Calculated properties

Li₃AgBr₄ in R3̄m, rhombohedral / SevenNet-l3i5+D3(BJ) (machine-learned potential) (remark: without LO-TO splitting) / highest zone-center phonon frequency: 331 cm-1
CoCu₂Ni in Cmmm, orthorhombic / PET-OMat-S (machine-learned potential) (remark: without LO-TO splitting) / highest zone-center phonon frequency: 283 cm-1
TiHfCN in P4/mmm, tetragonal / PBE (remark: without LO-TO splitting) / highest zone-center phonon frequency: 598 cm-1
CaFe₂ZrO₆ in R32, rhombohedral / MACE-MPA-0 (machine-learned potential) (remark: without LO-TO splitting) / highest zone-center phonon frequency: 542 cm-1
elpasolite Cs2LiLaCl6 in Fm-3m, at 3 GPa / PBE (remark: without LO-TO splitting) / highest zone-center phonon frequency: 301 cm-1
cubic ZrO2 in Fm-3m / PBEsol (remark: without LO-TO splitting) / highest zone-center phonon frequency: 571 cm-1; vs expt.: ZrO2 (monoclinic, P21/c): highest zone-centre phonon = 753 cm⁻¹ (powder, Raman spectroscopy)
ScGa₂N₃ in Imm2, orthorhombic / PBEsol (remark: without LO-TO splitting) / highest zone-center phonon frequency: 635 cm-1
B2 IrAl / r2SCAN (remark: without LO-TO splitting) / highest zone-center phonon frequency: 297 cm-1